Calculated properties

Calculations on hexagonal PdCd (space group P-6m2) with revPBE yield a mean atomic volume of 18.4 Å^3/atom. In the lab, PdCd (P4/mmm) shows a volume of 16.64 Å³/atom (diffraction). Calculations on MnP-type NiSi (uniaxial strain ε = -1.2% along [001]) with DFT (PBE) yield a lattice parameter a of 5.177 Å, a unit-cell parameter b of 3.390 Å, a unit-cell edge length c of 5.551 Å, a density of 5.918 g/cm3, a ⟨d_NN⟩ of 2.285 Å and a min. Ni–1NN distance of 2.285 Å. Measurements on NiSi (Pnma) find a = 5.18, b = 3.34, c = 5.62 Å (diffraction, on the paper's own axes). Measurements on unstrained NiSi (B31 (MnP type), Pnma) find a density of 5.86 g/cm³. With DFT (PBEsol), we obtain for orthorhombic In4Ga4As7Sb (space group Amm2) (uniaxial strain ε = -0.8% along [100]) a lattice parameter a of 4.163 Å, a unit-cell parameter b of 8.381 Å, a unit-cell edge length c of 23.87 Å, a density of 5.521 g/cm3, a ⟨d_NN⟩ of 2.525 Å and a min. Ga–1NN distance of 2.482 Å. With DFT (PBEsol), we obtain for rhombohedral Mo2Si5C7 (space group R3m) a mean atomic volume of 11.0 Å^3/atom. Calculations on trigonal WCr3Al2C2 (space group P3m1) with PET-OMat-S (machine-learned potential) yield a bulk elastic modulus of 176 GPa. With SevenNet-0 (machine-learned potential), we obtain for orthorhombic Fe5Co3 (space group Cmmm) (under biaxial strain of -1.5% in the (001) plane) a mean atomic volume of 10.9 Å^3/atom. Calculations on Pd5AuSn2 (space group Amm2) with SevenNet-0 (machine-learned potential) (remark: without LO-TO splitting) yield a highest-frequency Γ mode without LO–TO splitting of 159 1/cm. With GFN1-xTB (tight binding), we obtain for rhombohedral Ga4InN5 (space group R-3m) a mean atomic volume of 11.7 Å^3/atom. Calculations on rhombohedral Li2TaNbO6 (space group R3) (uniaxial strain ε = -1% along [0001]) with DFT (PBE) yield a directionally averaged hole effective mass (harmonic mean) of 2.012 m0, an E_strained − E_unstrained of 0.671 meV/atom and an axial stress under uniaxial loading (tensile positive) of -1.971 GPa. Calculations on monoclinic Si4GeSn3 (space group P2) with WC (remark: doubtful: it includes the strain energy of another functional's geometry) yield an E_form of 0.13 eV per atom. Calculations on Ru2PtAg (space group P3m1) (+3% biaxial strain in the (0001) plane) with DFT (r2SCAN) yield a lattice parameter a of 2.829 Å, a unit-cell edge length c of 26.68 Å, a density of 13.60 g/cm3, a ⟨d_NN⟩ of 2.693 Å, a min. Ag–1NN distance of 2.829 Å and a distance from Ag to its farthest first-shell neighbor of 2.895 Å. Calculations on hexagonal VN (space group P63/mmc) with DFT (PBE) yield an electronic DOS in a window of about ±0.2 eV centered on the Fermi energy of 0.496 states/eV per atom and an average Fermi velocity of 2.595 10⁵ m/s.